DFT results

r2SCAN predicts that KP2 (Fd-3m) (remark: doubtful) has a N(E) within ~0.4 eV of E_F of 0.575 states/eV per atom.
rSCAN predicts that NbMo (R-3m) has a N(E) within ~0.4 eV of E_F of 0.634 states/eV per atom.
BLYP gives Hg substituting for Al in Li2PdAl (F-43m) (1 in 8) a N(E) within ~0.4 eV of E_F of 0.382 states/eV per atom.
PBE predicts that ZrIn3N4 (Pm-3m) (remark: doubtful) has a N(E) within ~0.4 eV of E_F of 0.259 states/eV per atom.
r2SCAN predicts that a neutral Ba vacancy defect in cubic perovskite BaMoO3 (Pm-3m) (35-atom supercell) has a N(E) within ~0.4 eV of E_F of 0.364 states/eV per atom.
PBE gives a neutral Si vacancy defect (site 6 of 7) in TaW3GeSi7 (Cm) (36-atom supercell) a N(E) within ~0.4 eV of E_F of 0.314 states/eV per atom.
PBEsol predicts that Hf3VO8 (C222) (remark: doubtful) has a N(E) within ~0.4 eV of E_F of 0.279 states/eV per atom and a spin polarization ratio near the Fermi energy of 99.04 %.
PBEsol predicts that Re2WO9 (P-3m1) has a N(E) within ~0.4 eV of E_F of 0.180 states/eV per atom and an energy relative to the composition-weighted average of ReO3 and WO3 in their Pm-3m forms of -4.539 meV per atom.
PBEsol gives neutral Li at an interstitial site in Ga6N5P (P3m1) (36-atom supercell) a N(E) within ~0.4 eV of E_F of 0.106 states/eV per atom.
PW91 predicts that Cr substituting for V in WVC2 (Pmm2) (12.5% Cr) has a N(E) within ~0.4 eV of E_F of 0.565 states/eV per atom.
PBEsol gives Pb-site Ag in PbSn (R-3m) (substituted fraction x = 1/16) (remark: doubtful: the k-mesh, or the interpolation on it, may be too coarse) a N(E) within ~0.4 eV of E_F of 0.618 states/eV per atom.
PBE+D3(BJ) predicts that a neutral Se vacancy defect (site 2 of 3) in ZrSe3 (zirconium triselenide) (P21/m) (32-atom supercell) has a N(E) within ~0.4 eV of E_F of 0.115 states/eV per atom.
PBEsol gives Hf6NbVN8 (P2/m) a N(E) within ~0.4 eV of E_F of 0.372 states/eV per atom, a spin polarization ratio near the Fermi energy of 2.74 %, a max. atomic spin moment m_s of 0.394 Bohr magnetons and an energy relative to the composition-weighted average of Hf3VN4 and Hf3NbN4 in their R-3m forms of 3.519 meV per atom.
PBEsol gives a neutral H vacancy in epsilon-TiH2 (I4/mmm) (under +1.6% of biaxial strain in the (001) plane, 24-atom cell) a N(E) within ~0.4 eV of E_F of 0.368 states/eV per atom.
PBEsol predicts that Nb-site Ta (next to 1 C and 5 N) in Nb3CN2 (I4/mmm) (3.7% Ta-doped) has a N(E) within ~0.4 eV of E_F of 0.451 states/eV per atom.
r2SCAN gives a sheet of AlNbTe4 a N(E) within ~0.4 eV of E_F of 0.348 states/eV per atom.
PBE predicts that V substituting for W in TaW2Mo2N5 (P-6m2) (1 in 8) has a N(E) within ~0.4 eV of E_F of 0.502 states/eV per atom.
PBEsol gives a neutral O vacancy defect (site 4 of 4) in SrCaRu2O6 (Amm2) (30-atom supercell) a N(E) within ~0.4 eV of E_F of 0.654 states/eV per atom.
PBE gives a neutral Pd vacancy defect in Cu3Au-type PdAu3 (32-atom supercell) a N(E) within ~0.4 eV of E_F of 0.378 states/eV per atom.
PBE predicts that Si-site P (site 4 of 5) in Sn3Si5 (P3m1) (substituted fraction x = 1/20) (remark: doubtful) has a N(E) within ~0.4 eV of E_F of 0.226 states/eV per atom.
PBE predicts that TiCuSb (P63/mmc) has a N(E) within ~0.4 eV of E_F of 0.972 states/eV per atom.
PBE gives a neutral Ge vacancy defect (next to 2 Ge and 6 Pt) in Pt8Ge3Si5 (Pm) (32-atom supercell) a N(E) within ~0.4 eV of E_F of 0.268 states/eV per atom.
PBEsol gives W-site Mo in WTiSiGe (Pmm2) (substituted fraction x = 1/8) a N(E) within ~0.4 eV of E_F of 0.469 states/eV per atom.
r²SCAN+D3(BJ) gives P substituting for Te (next to 3 Ta) in TaWSe2Te2 (P3m1) (1 in 8) (remark: doubtful: the average over energy may be far from the value at the Fermi level itself, and can even change the other way) a N(E) within ~0.4 eV of E_F of 0.367 states/eV per atom.
r2SCAN predicts that Mn substituting for Ta in Ta (Im-3m) (12.5% Mn) has a N(E) within ~0.4 eV of E_F of 1.135 states/eV per atom.
PBEsol gives rhombohedral chromium sesquiselenide a N(E) within ~0.4 eV of E_F of 0.312 states/eV per atom, a spin polarization ratio near the Fermi energy of 87.96 % and a max. atomic spin moment m_s of 2.893 Bohr magnetons. In experiments on Cr2Se3 (R-3), the ordered moment is 2.6 μB (for Cr, 6.5 K, quoted from the magnetic structure study of Adachi et al.).
r2SCAN predicts that In-site Cd (site 2 of 2) in Ag3Cu3In2 (Pmm2) (25% Cd-doped) has a N(E) within ~0.4 eV of E_F of 0.284 states/eV per atom.
MS2 predicts that a neutral Si-on-Ge antisite (next to 1 Ge and 3 Si) in Ge3Si3C2 (P3m1) (32-atom cell) has a N(E) within ~0.4 eV of E_F of 0.100 states/eV per atom.
PBEsol predicts that ReWMoO9 (P2/m) has a N(E) within ~0.4 eV of E_F of 0.130 states/eV per atom.
PBE+D3(BJ) gives a neutral Nb vacancy defect (site 1 of 3) in TaNb3S4Se4 (P3m1) (36-atom supercell) (remark: doubtful) a N(E) within ~0.4 eV of E_F of 0.607 states/eV per atom.
PBEsol gives Co-site Al (site 2 of 3) in FeCo5 (P-6m2) (20% Al-doped) a N(E) within ~0.4 eV of E_F of 1.039 states/eV per atom, a spin polarization ratio near the Fermi energy of -33.66 %, a net spin magnetic moment per cell of 7.66 Bohr magnetons and a max. atomic spin moment m_s of 2.332 Bohr magnetons.
PBEsol gives ThGeSe (I4/mmm) a N(E) within ~0.4 eV of E_F of 0.232 states/eV per atom, a G_VRH of 56.56 GPa, an E_Hill of 142.6 GPa, an elastic stiffness coefficient c11 of 167.5 GPa, an elastic stiffness coefficient c12 of 70.12 GPa and an elastic stiffness coefficient c13 of 65.97 GPa.